We ran LDA on LaCrSi₂ (space group Cmcm, #63) (remark: not the ground state) and found that its total magnetic moment per atom is 0.33 μ_B/atom.

We ran r2SCAN+D3(BJ)-ATM on BaSrMgB2S6 (space group Cm) (+1% biaxial strain in the (100) plane) and found that its calculated smallest valence-to-conduction band gap at the same k-point is 2.140 eV.

When SrLaAg₂P₂ (space group P3̄m1, #164) is calculated with GGA-PBEsol, the lowest zone-centre optic mode frequency (negative when imaginary) is 88.01 cm⁻¹.

When BaCaPdGa (space group R3m, #160) is calculated with TM (remark: doubtful: it includes the strain energy of another functional's geometry), the ΔH_f is -0.44 eV atom⁻¹.

When Ca₂HfS₄ (space group I4/mmm, #139) is calculated with AM05, the cell volume per atom is 24.0 Å3/atom.

We ran r2SCAN+rVV10 on 3R-molybdenum ditelluride (under biaxial strain of -1.5% in the (0001) plane) and found that its calculated smallest valence-to-conduction band gap at the same k-point is 1.282 eV. When unstrained MoTe2 (P63/mmc) is measured, the smallest direct gap is 1.03 eV (room-temperature photoluminescence).

We ran r²SCAN on LiBa₄CuC₂O₁₀ (space group I4̄2m, #121) ([100] axis strained uniaxially by +0.75%) and found that its cell volume per atom is 14.1 Å3/atom.

We ran PET-OMAD-S (machine-learned potential) on Mg2Cd2HgSeTe4 (space group Cm) and found that its polycrystalline transverse sound velocity is 1.489 km s⁻¹ and its Debye temperature from elastic constants is 156.2 K.

When SnSi₃ (space group P3m1, #156) is calculated with TASK, the calculated smallest valence-to-conduction band gap at the same k-point is 0.804 eV.

When WRuAl₂ (space group Ama2, #40) (at the lattice parameters of WRuIr₂) is calculated with AM05 (remark: doubtful), the N(E) within ~0.2 eV of E_F is 0.582 states/eV per atom.

When HfTiGa2Sb2 (space group Imma) is calculated with r²SCAN, the mean separation ⟨d⟩ between hafnium and its 9 closest neighbors is 2.906 Å.

When Sc₂AuGa₃ (space group P3m1, #156) is calculated with MACE-MPA-0 (machine-learned potential), the lowest zone-centre optic mode frequency (negative when imaginary) is 85.90 cm⁻¹.